{"formula": "LuSbO4", "sg": "C2/c, #15", "xc": "r2SCAN+rVV10", "heat of formation [eV/atom]": -2.6}
{"formula": "rubidium thorium fluoride (Rb2ThF6)", "sg": "P-62m, #189", "xc": "r²SCAN", "heat of formation [eV/atom]": -3.9}
{"formula": "chalcopyrite zinc silicon phosphide", "sg": "I-42d, #122", "xc": "HSEsol", "heat of formation [eV/atom]": -0.4, "measured": "formation enthalpy = -123.9 kJ/mol"}
{"formula": "sodium copper gallium telluride (NaCuGa2Te4)", "sg": "I-4, #82", "xc": "HSEsol", "heat of formation [eV/atom]": -0.5}
{"formula": "manganese iron sulfide (MnFe2S4)", "sg": "Pc, #7", "xc": "HSE06", "heat of formation [eV/atom]": -0.7}
{"formula": "TiBeC", "sg": "P63/mmc", "xc": "r²SCAN", "heat of formation [eV/atom]": -0.6}
{"formula": "cobalt beryllium phosphide (CoBeP)", "sg": "Pnma, #62", "xc": "r²SCAN", "heat of formation [eV/atom]": -0.1}
{"formula": "RbFe2Br2F5", "sg": "I4/mmm", "xc": "r2SCAN+rVV10", "heat of formation [eV/atom]": -2.2}
{"formula": "calcium chromium osmium oxide (Ca2CrOsO6)", "sg": "R-3, #148", "xc": "r2SCAN+rVV10", "heat of formation [eV/atom]": -2.5}
{"formula": "sodium copper oxide (Na3Cu2O4)", "sg": "P21/c, #14", "xc": "r²SCAN", "heat of formation [eV/atom]": -1.2}
{"formula": "Na4FeO3", "sg": "Cc", "xc": "r²SCAN", "heat of formation [eV/atom]": -1.4, "measured": "formation enthalpy = -1206 kJ/mol (298 K, acid solution calorimetry)"}
{"formula": "Sr2MgSb2", "sg": "Ibam", "xc": "PBE", "heat of formation [eV/atom]": -0.9}